Computed values

formula & symmetry & case & functional & remark & average electron effective mass [m₀] & experiment \\
\hline
BiSbO₄ & Cmmm, orthorhombic & (001)-plane biaxial strain: +1.6%, cell clamped out of plane & LDA & - & 0.36 & - \\
NbLaBa₂O₆ & C2/m, monoclinic & ε_biax = -2% in the (001) plane & GGA-PBEsol & doubtful & 0.79 & - \\
YAgS₂ & R-3m, rhombohedral & in the KYS₂ lattice & GGA-PBE & - & 0.22 & - \\
CsCl-type CsH & - & - & LDA & - & 0.33 & - \\
ZrSiC₂ & P3m1, trigonal & - & LAK & doubtful & 1.23 & - \\
ZrHfO₄ & P-4m2, tetragonal & under +1.12% shear between [110] and [001] & GGA-PBE & - & 0.91 & - \\
TaY₂AsO₈ & Cm, monoclinic & - & GGA-PBE & - & 1.46 & - \\
Mg₂SrN₂ & P4mm, tetragonal & -1% [100] uniaxial strain & GGA-PBEsol & - & 0.23 & - \\
Ta₂LiRbO₆ & Fm-3m, cubic & at 5 GPa & AM05 & - & 0.38 & - \\
Cs₂Se & P6₃/mmc, hexagonal & - & rVV10 & - & 0.26 & - \\
AlGaIn₂O₆ & R3, rhombohedral & (0001)-plane biaxial strain: +3%, cell clamped out of plane & r2SCAN+D4 & - & 0.23 & - \\
Zn2GeSiN4 & Pc & -1.5% biaxial strain in the (010) plane & GGA-PBEsol & - & 0.27 & - \\
Zn₅CdO₆ & P3m1, trigonal & ε_biax = +0.5% in the (0001) plane & GGA-PBE & doubtful: the gap is so narrow that the bands may be inverted & 0.08 & - \\
Zn₅Se₃Te₂ & Imm2, orthorhombic & +2% axial strain along [001] at fixed cross-section & PBE+D3(BJ) & - & 0.08 & - \\
Ga₃InP₂As₂ & Pmm2, orthorhombic & - & BLYP & - & 0.05 & - \\
Zr₃Ge₃Si₆N₁₆ & P1, triclinic & - & GGA-PBEsol & - & 0.54 & - \\
Al₂AsSb & P-4m2, tetragonal & ε_biax = +2% in the (001) plane & GGA-PBEsol & - & 0.12 & - \\
NbTaLi₂O₆ & Pmm2, orthorhombic & - & GGA-PBE & doubtful & 0.51 & - \\
YLuAl2O6 & P-3m1 & +1.6% biaxial strain in the (10-10) plane, other dimensions held & mBJ & - & 0.45 & - \\
Ag₃Na₃Tl₂Se₄ & Cm, monoclinic & - & r²SCAN & doubtful & 0.56 & - \\
Ga₃PAs₂ & Cm, monoclinic & -2.4% [001] uniaxial strain & PBE+D3(BJ) & - & 0.13 & - \\
PbGe3Si2N8 & Pm & -3.6% uniaxial strain along [010] & PW91 & - & 0.36 & - \\
AlB₃N₄ & Imm2, orthorhombic & at 4.5 GPa & LDA & - & 0.47 & - \\
SnSb₂S₂Te₂ & - & freestanding sheet, isotropic in-plane strain of +2% & GGA-PBE & - & 0.28 & - \\
AlAgAs₂P₂ & C2, monoclinic & - & GGA-PBE & - & 0.25 & - \\
VNbO₅ & Cm, monoclinic & (001)-plane biaxial strain: +1.6%, cell clamped out of plane & rSCAN & doubtful & 2.74 & - \\
alpha-AlLi₃H₆ & - & +3% axial strain along [0001] at fixed cross-section & GGA-PBEsol & - & 0.61 & - \\
NbTaNa₂O₆ & R3, rhombohedral & - & GGA-PBEsol & - & 0.61 & - \\
GaPSe₄ & I-4, tetragonal & ε_biax = -2.4% in the (001) plane & GGA-PBE & - & 0.76 & - \\
Al₂InScO₆ & R3, rhombohedral & ε_biax = -2% in the (0001) plane & GGA-PBE & - & 0.44 & - \\
Al₂Sc₂YN₅ & Immm, orthorhombic & - & rev-vdW-DF2 & - & 0.32 & - \\
Zn3InGaO6 & R3m & +2.4% biaxial strain in the (0001) plane & LDA & - & 0.19 & unstrained Zn3InGaO6 (R-3m): electron mass 0.2 m_e (Seebeck coefficient against carrier density) \\